Simulation summary

compound & space group & case & method & remark & result & experiment \\
\hline
Ag$_2$CdI$_4$ & I-42m, tetragonal & -1.2% biaxial strain in the (100) plane & DFT-PBEsol & without LO-TO splitting & ω$_{max}$(Γ) 146 1/cm & - \\
ScBiS$_2$ & C2/c, monoclinic & - & SevenNet-0 (machine-learned potential) & - & volume 24 Å^3/atom & - \\
RhPt$_2$Sn$_2$ & P-3m1, trigonal & - & DFT-PBEsol & doubtful: the cell is unstable against strain in DFT & elastic tensor component C$_{11}$ 164.2 GPa; elastic tensor component C$_{12}$ 213.3 GPa; elastic tensor component C$_{13}$ 92.36 GPa; elastic tensor component C$_{33}$ 238.1 GPa; elastic tensor component C$_{44}$ 26.60 GPa & - \\
AuSnAs & P3m1, trigonal & - & SevenNet-l3i5 (machine-learned potential) & - & ΔE$_f$ 0.0 eV per atom & - \\
Ir2CuAl & P4/mmm & - & AM05 & without LO-TO splitting & ω$_{max}$(Γ) 330 1/cm & - \\
SrMgC2O6 & R-3 & - & r²SCAN+D4 & - & softest optical mode frequency at q = 0 (negative if unstable) 86.78 1/cm; average electronic part of the relative permittivity 2.622; isotropically averaged refractive index n(λ → ∞) 1.619; birefringence (n$_e$ − n$_o$) -0.167 & - \\
GaAlB$_2$As$_4$ & Cm, monoclinic & on the lattice of GaAlB2P4 & PET-MAD-S 1.6 (machine-learned potential) & - & softest optical mode frequency at q = 0 (negative if unstable) 69.97 1/cm & - \\
La$_2$Fe$_2$Al$_2$C & C2/m, monoclinic & -0.8% biaxial strain in the (001) plane & SevenNet-l3i5 (machine-learned potential) & without LO-TO splitting & ω$_{max}$(Γ) 804 1/cm & - \\
Cs$_2$S & Fm-3m, cubic & - & DFT-PBEsol & - & volume 43 Å^3/atom & Cs2S (Pnma): volume 39.93 Å³/atom (diffraction) \\
Sr$_4$Sb$_2$O & I4mm, tetragonal & -1% uniaxial strain along [001] & DFT-HSE06 & - & computed band gap 1.5 eV & - \\
Ca2AgSn & Fm-3m & - & SevenNet-0 (machine-learned potential) & - & ΔE$_f$ -0.6 eV per atom & - \\
NaScAg$_2$Cl$_6$ & R3, rhombohedral & - & rev-vdW-DF2 & doubtful: it includes the strain energy of another functional's geometry & ΔE$_f$ -1.5 eV per atom & - \\
SrNbNO$_2$ & I4cm, tetragonal & - & r²SCAN0 & - & computed band gap 3.8 eV & SrNbNO2 (perovskite, I4/mcm): band gap 1.8 eV (powder, UV-vis diffuse reflectance spectroscopy) \\
PdAg2Sn4 & R-3m & on the lattice of PdCu2Sn4 & DFT-r2SCAN & - & avg. NN distance r$_{NN}$ 2.656 Å; mean distance between the silver site and the 8 closest atoms 2.758 Å & - \\
MgCN2 & P63/mmc & at 3 GPa & DFT-PBEsol & without LO-TO splitting & ω$_{max}$(Γ) 2302 1/cm & - \\
KInGe & P-6m2, hexagonal & - & MACE-MPA-0 (machine-learned potential) & without LO-TO splitting & ω$_{max}$(Γ) 194 1/cm & - \\